First-principles data

Crystal  Symmetry  Case  experiment  Method  Remark  Result
Ta2NbMo5  I4/mmm, no. 139  (100) slab, 11.2 Å thick layer  -  HSE06  -  theoretical energy gap 0.00 eV
GaAl4N5  Immm  (001) surface, 7.2 Å film  -  HISS  doubtful: it includes the strain energy of another functional's geometry  surface formation energy 3.74 J/m²
YCrO4F  C2/m  -  -  LDA  -  theoretical largest gap near EF 2.413 eV; theoretical HOMO-LUMO gap 2.413 eV
vanadium(IV) oxide  C2/m, no. 12  -  -  PBEsol  -  density of electronic states g(E) within roughly 0.4 eV on either side of the Fermi level 0.504 states/eV per atom; DOS spin polarization near EF 76.49 %; Voigt–Reuss–Hill shear modulus 70.13 GPa; Young's modulus E in the Hill approximation 183.4 GPa; largest local magnetic moment (spin contribution) 1.084 Bohr magnetons; Voigt-Reuss-Hill Poisson ratio ν_VRH 0.307
Tl2TaNbO2Br8  P1, no. 1  -  -  r2SCAN+rVV10  doubtful  average electron effective mass 0.99 mₑ
ordered Cd0.75Zn0.25Te  Pmc21, no. 26  neutral Te vacancy defect (v_Te) (site 4 of 4), 32-atom host supercell, chemical potentials taken from the elemental phases  -  r2SCAN+SOC  doubtful: it includes the strain energy of another functional's geometry  ΔEf 2.97 eV
iron monoboride  Cmcm, no. 63  -  FeB (Pnma): ordered moment 1.1 μB (for Fe, 4 K, magnetisation)  HSE06  -  density of electronic states g(E) within roughly 0.4 eV on either side of the Fermi level 0.285 states/eV per atom; DOS spin polarization near EF -23.78 %; largest local magnetic moment (spin contribution) 2.572 Bohr magnetons
RuB2  Pmmn  (110) surface, 4.9 Å film  -  MS0  doubtful: it includes the strain energy of another functional's geometry  surface formation energy 2.29 J/m²
V4WRu  Cmmm  (100) surface, 10.5 Å film  -  r2SCAN  -  average nearest-neighbour interatomic distance 2.548 angstrom; slab thickness between the outermost nuclei 8.507 angstrom; closest atom–atom distance 2.512 angstrom
CuHgF5  P-1, no. 2  -  -  HISS  doubtful  theoretical largest gap near EF 2.902 eV
LiRhSe2  P-3m1, no. 164  neutral Ar interstitial defect (Ar_i), cell size N_atoms = 36  -  rVV10  -  energy at which optical absorption first reaches 10 per micrometre 0.780 eV; reflectivity at 589 nm 48.83 %; extinction coefficient κ (λ = 589 nm) 2.657; real part of the complex refractive index at 193 nm 1.675
ZrPdAg  P63/mmc, no. 194  (11-20) slab, 7.1 Å thick layer  -  r2SCAN  -  electron work function 3.89 eV
AuBi  P63/mmc, no. 194  (10-10) slab, 4.0 Å thick layer  -  HSEsol  doubtful  electron work function 3.68 eV
ordered Sn0.125Ge0.25Si0.625  I-42m, no. 121  neutral Ge vacancy defect (v_Ge), 32-atom host supercell, chemical potentials taken from the elemental phases  -  MACE-MPA-0 (machine-learned potential)  -  ΔEf 2.54 eV
Hf2VAuC  P4/mmm, no. 123  neutral vanadium vacancy defect (Va_V), 30-atom host supercell, chemical potentials taken from the elemental phases  -  SevenNet-0 (machine-learned potential)  -  ΔEf 1.38 eV
NbPdGe  P-62m, no. 189  neutral Nb vacancy defect (v_Nb), 27-atom host supercell, chemical potentials taken from the elemental phases  -  LDA  doubtful: it includes the strain energy of another functional's geometry  ΔEf 1.38 eV
ZrNbSe4  P2/m  sheet, 2 layers  -  r2SCAN+D3(BJ)  -  average nearest-neighbour interatomic distance 2.624 angstrom; thickness excluding van der Waals radii 9.446 angstrom; mean layer spacing 6.193 angstrom
Nb5Mo3  P4/mmm, no. 123  (110) slab, 11.3 Å thick layer  -  r2SCAN  -  electron work function 4.52 eV
RuCu2Al3  P4/mmm, no. 123  -  -  PBEsol  without LO-TO splitting  maximum zone-center phonon frequency (no LO-TO splitting) 394 cm⁻¹
CoPTe  Pmn21, no. 31  (100) slab, 7.2 Å thick layer  -  r2SCAN  -  surface formation energy 1.06 J/m²
CaAs2  Pnma, no. 62  Te dopant on an As site (Te_As) (7-fold site), 1/16 substitution  -  PET-OMat-S (machine-learned potential)  -  substitutional energy 0.32 eV
Ta10W  C2/m, no. 12  (100) slab, 11.7 Å thick layer  -  HSE06  doubtful: it includes the strain energy of another functional's geometry  surface formation energy 2.88 J/m²
TiCrAl6  P4/mmm, no. 123  -  -  TM  -  density of electronic states g(E) within roughly 0.4 eV on either side of the Fermi level 0.430 states/eV per atom; DOS spin polarization near EF -8.92 %; largest local magnetic moment (spin contribution) 2.152 Bohr magnetons
MnAlB  C2/m, no. 12  -  -  PBEsol  -  density of electronic states g(E) within roughly 0.4 eV on either side of the Fermi level 0.333 states/eV per atom